compound	space group	system	method	remark	result	experiment
γ-indium monoselenide	R3m	2D form, thickness of 2 layers	PBE+D3(BJ)	-	electron affinity (EA) 4.61 eV	InSe (layered, R3m): electron affinity 4.45 eV (few layers)
CsHF2	-	(100) film, about 9 Å thick (on the ordered crystal's own axes), with Cl for the outermost F	DFT (PBEsol)	-	E$_{vac}$ − E$_{VBM}$ 6.92 eV	-
Ba2 O6 Sc1 Ta1	Amm2	O-site P (next to 2 Ta), on 1 of 18 sublattice sites	DFT (PBE)	-	total magnetization of the cell 1.001 μ_B; max. atomic spin moment m$_s$ 0.321 μ_B	-
ordered Ba$_{0.75}$Sr$_{0.25}$	Fm-3m	-	revPBE	-	S-wave velocity of the polycrystalline material 1.989 km/s; elastic Debye temperature θ$_D$ 170.0 K	-
Bi2 Mn1 Te4	R-3m	2D form, 1L nanosheet	vdW-DF-cx	-	formation energy per atom -0.10 eV/atom	-
Pu2C3-type lanthanum sesquicarbide	-	neutral vacant C site, La-rich case, periodic cell with 40 atoms	DFT (PBE)	-	defect formation energy 0.53 eV	-
Mo1 N2 O2 Ti1	C2/m	-	MACE-MPA-0 (machine-learned potential)	-	G$_H$ 39.50 GPa; Hill-averaged Young's modulus 106.6 GPa; Hill-averaged Poisson ratio 0.350; polycrystalline longitudinal elastic wave velocity v$_l$ 6.355 km/s; S-wave velocity of the polycrystalline material 3.055 km/s; elastic Debye temperature θ$_D$ 431.3 K	-
Al1 Ga1 O3(0001)	R-3	13.4 Å thick layer	DFT-LDA	-	E$_{vac}$ − E$_{VBM}$ 6.94 eV	-
Ag1 I3 K1 Li1	Pmm2	neutral vacant Li site, 24-atom supercell	DFT-LDA	doubtful	total magnetization of the cell 0.001 μ_B; max. atomic spin moment m$_s$ 0.000 μ_B	-
Ca1 Cu1 P1	P6$_3$/mmc	Cu-site Pb, on 1 of 8 sublattice sites	DFT-LDA	doubtful	N(E) within ~0.4 eV of E$_F$ 0.200 states/eV per atom	-
Pt$_2$Si (diplatinum silicide)	P31m	Pt-site Pd (11-fold site), on 1 of 18 sublattice sites	DFT (PBEsol)	-	cell length a 6.462 angstrom; lattice parameter c 3.562 angstrom; average nearest-neighbor distance at the 11-coordinate dopant site 2.777 angstrom; change in average atomic volume -0.156 %	-
Ge1 Ni1 Pd1 Si1	-	film with its surfaces parallel to the (100) planes, around 8 Å in thickness, indices relative to the ordered structure's axes, outermost Ge exchanged for Pt	DFT (PBE)	-	work function φ 4.83 eV	-
θ-TaN	P-6m2	(11-20) surface, 7.3 Å film	SevenNet-l3i5 (machine-learned potential)	-	surface formation energy 2.57 J m-2	-
Mo2 Nb2 W3	C2/m	-	DFT-LDA	-	formation energy per atom -0.07 eV/atom	-
ordered Mg$_{0.5}$Zn$_{0.5}$Cl$_2$	P2/m	2D form, thickness of 2 layers	PBE+D3(BJ)	-	mean NN distance 2.480 angstrom; z$_{max}$ − z$_{min}$ of the atomic positions 8.659 angstrom; average interlayer distance d 5.882 angstrom	-
C2 Si1 Ta1	P3m1	-	DFT (PBEsol)	without LO-TO splitting	highest-frequency Γ mode without LO–TO splitting 821 cm⁻¹	-